DFT results

1. ZnSe (zinc selenide) in Cmc21, No. 36: PBEsol B_0 65 GPa [measured: ZnSe (F-43m): bulk modulus 64.9 GPa (polycrystal, ultrasonic pulse-echo overlap)]
2. YScInN3 (yttrium scandium indium nitride) in P3m1, No. 156: LDA (remark: doubtful) directional harmonic mean hole mass ⟨1/m_h*⟩⁻¹ 0.414 mₑ
3. TiSi2C3 in I-4m2, No. 119: PBEsol softest optical mode frequency at q = 0 (negative if unstable) 209.4 cm-1
4. H-phase Ti2AlN, +2.4% biaxial strain in the (0001) plane: WC mean atomic volume 13.3 Å³ per atom
5. cubic boron phosphide, -4.5% biaxial strain in the (111) plane: r2SCAN calculated smallest valence-to-conduction band gap at the same k-point 2.696 eV [measured: BP (F-43m): smallest direct gap 4.25 eV (film, photo- and electroreflectance)]
6. zinc-blende gallium arsenide, -3% biaxial strain in the (111) plane: PBEsol energy relative to the unstrained structure 22.18 meV per atom, mean biaxial stress (tension positive) -5.369 GPa
7. C54 titanium disilicide in Fddd, No. 70, at 12 GPa: PBEsol maximum first-shell Ti–neighbour separation r_max 2.676 Å, volume change -6.626 %
8. W2CoNi intermetallic in Pmmm, No. 47: SevenNet-0 (machine-learned potential) mean atomic volume 13.3 Å³ per atom
9. BeSO4 (beryllium sulfate) in I-4, No. 82, -1% biaxial strain in the (001) plane: PBEsol ε_zz (z normal to the (001) plane) 0.556 %
10. In3Sn in I4/mmm: PBEsol (remark: doubtful: the cell and its end members may not have kept one structure) mixing energy relative to In and Sn in the I4/mmm structure 6.048 meV per atom
11. VTiSi4 (vanadium titanium silicide) in F222, No. 22, on the lattice of HfTiSi4: optB88-vdW mean density of states in a window of roughly ±0.2 eV centred on E_F 0.409 states/eV per atom
12. brucite MgH2O2, +3.6% shear strain between [11-20] and [1-100]: PBE0@PBE calculated energy gap 7.21 eV